Within RPBE, RbS4I (F-43m) is found to have a lowest optical-branch frequency at the BZ center (negative for an imaginary mode) of -272.0 cm⁻¹.
Measurements on Au2P3 (C2/m) at ambient pressure find a volume of 18.77 Å³/atom (diffraction). monoclinic Au2P3 (#12) (pressurized to 3 GPa) was studied in LDA, where its volume per atom equals 18 Å³/atom.
Within PBEsol, monoclinic Co6Pd (#12) (under biaxial strain of -1.2% in the (001) plane) is found to have a N(E) within ~0.2 eV of EF of 1.049 states/eV per atom, a spin polarization near EF of -73.70 %, a maximum spin magnetic moment on a single atom of 1.687 μ_B and a mean in-plane stress σ∥ (positive = tensile) of -4.288 GPa.
LiTaO3 (Cmcm) was studied in PET-OMAD-S (machine-learned potential), where its lowest optical-branch frequency at the BZ center (negative for an imaginary mode) equals 81.46 cm⁻¹.
LiBiHfTiO6 (F-43m) (at 3 GPa) was studied in PBEsol, where its calculated bandgap energy equals 1.4 eV.
Within PBE+D3, cubic GeLiMg2 (#216) (remark: doubtful) is found to have a N(E) within ~0.2 eV of EF of 0.393 states/eV per atom and a ⟨vF⟩ of 7.782 10⁵ m/s.
Within PBE, tetragonal Ba2FeO6Ta (#123) (under biaxial strain of -3% in the (001) plane) (remark: not the ground state) is found to have a lattice parameter a of 3.917 Å, a cell parameter along the c axis of 8.812 Å, a crystal density of 7.461 g/cm3, a mean distance to the closest neighbouring atom of 2.135 Å, a shortest center-to-vertex distance in the Ta coordination polyhedron of 1.958 Å and a longest Ta bond length in the first coordination shell of 2.005 Å.
Li6CSe (P-6m2) (at 6 GPa) was studied in PBEsol, where its N(E) within ~0.2 eV of EF equals 0.106 states/eV per atom.